Simulation summary

DFT (r2SCAN) run on La4Sn2O in I4/mmm, tetragonal finished: ρλ along the worst axis = 42.3 ×10⁻¹⁶ Ω m², spin polarization of the current = 39 %
DFT (r2SCAN) run on Ca3Pt2Ga3 in Cmcm, orthorhombic finished: density of electronic states at εF = 0.55 per eV per atom
DFT (r2SCAN) run on Y5Ga3 in C2/m finished: average volume per atom = 26.2 Å³ per atom [measured: Y5Ga3 (P4/ncc): volume = 25.85 Å³/atom (diffraction)]
DFT (r2SCAN) run on La2Y3In4 in P21/c finished: ⟨V_Bader⟩(La) = 27.4 Å3, ⟨V_Bader⟩(Y) = 19.3 Å3, ⟨V_Bader⟩(In) = 41.0 Å3